Calculated properties

ordered Mo0.5W0.5O3 (Fm-3m), 1:1 superlattice by revPBE → formation energy per atom -1.96 eV per atom
IrNi3 (R-3m) by DFT (LDA) (remark: doubtful: it includes the strain energy of another functional's geometry) → formation energy per atom 0.14 eV per atom
Y2Te2Se, sheet by r2SCAN+D3(BJ)-ATM → formation energy per atom -1.73 eV per atom
ordered In0.5Ga0.5S, sheet, bilayer, parallel stacking, S over In by HSE06@PBE → calculated min. direct gap 2.224 eV
Li6O2BrCl (P4/mmm), 1 + 1 superlattice by DFT (r2SCAN) → density 2.659 g/cm³, nearest-neighbor distance averaged over all atoms 2.097 Å, unit-cell parameter a 3.895 Å, c 7.780 Å, mean separation ⟨d⟩ between chlorine and its 12 closest neighbors 2.730 Å, mean separation ⟨d⟩ between bromine and its 12 closest neighbors 2.776 Å
PdBrCl (P2/c), 2:2 superlattice by rev-vdW-DF2 (remark: doubtful) → directional harmonic mean hole mass ⟨1/mh*⟩⁻¹ 2.051 mₑ
PbBi2Te4, sheet, two layers, turned 180°, Te over a deeper Te by rev-vdW-DF2 (remark: doubtful) → electron affinity (EA) 4.55 eV
InPN2, sheet by PBE+D3(BJ) (remark: doubtful) → WF 4.17 eV
ordered ZnS0.5Se0.5 (P3m1) by r2SCAN+D3(BJ) (remark: doubtful: it includes the strain energy of another functional's geometry) → formation energy per atom -0.92 eV per atom
NiWNb2Mo4 (P4/nmm), 2:2 superlattice by PET-OMat-S (machine-learned potential) → average volume per atom 15.9 Å³/atom
antimony (P6/mmm) by DFT (r2SCAN) → average volume per atom 28.7 Å³/atom [observed: Sb (R-3m): volume = 30.21 Å³/atom (299 K, diffraction)]
ordered LaBr1.5Cl1.5 (P-3), 2:2 superlattice by DFT (r2SCAN) → calculated electronic band gap 3.94 eV